First-principles data

MnP-type NiSi (space group Pnma)
functional: r²SCAN
phonon-limited resistivity at 300 K along the best direction in r2SCAN: 8.89 μΩ cm
ratio of the highest to the lowest resistivity by direction in r2SCAN: 1.08
phonon-limited resistivity at 77 K by Ziman's formula in r2SCAN: 1.02 μΩ cm
rise of the phonon-limited resistivity with temperature at 300 K in r2SCAN: 0.392 % per K
Drude lifetime of the electrons at 300 K in r2SCAN: 18.0 fs
plasma energy in r2SCAN: 5.41 eV
lab value: plasma energy = 3.8 eV (Drude fit to optical constants)

monoclinic ZnAs₂
functional: r²SCAN+rVV10
lattice thermal conductivity along a at 300 K by the Boltzmann equation in r2SCAN: 10.12 W/(m K)
lattice thermal conductivity along b at 300 K by the Boltzmann equation in r2SCAN: 9.33 W/(m K)
lattice thermal conductivity along c at 300 K by the Boltzmann equation in r2SCAN: 12.84 W/(m K)
free path beyond which half of the heat is carried at 300 K by the Boltzmann equation in r2SCAN: 201.9 nm
mean lattice thermal conductivity with one isotope of each element at 300 K by the Boltzmann equation in r2SCAN: 10.84 W/(m K)
share of the heat-carrying phonons' scattering that is by four-phonon collisions at 300 K by the Boltzmann equation in r2SCAN: 7.6 %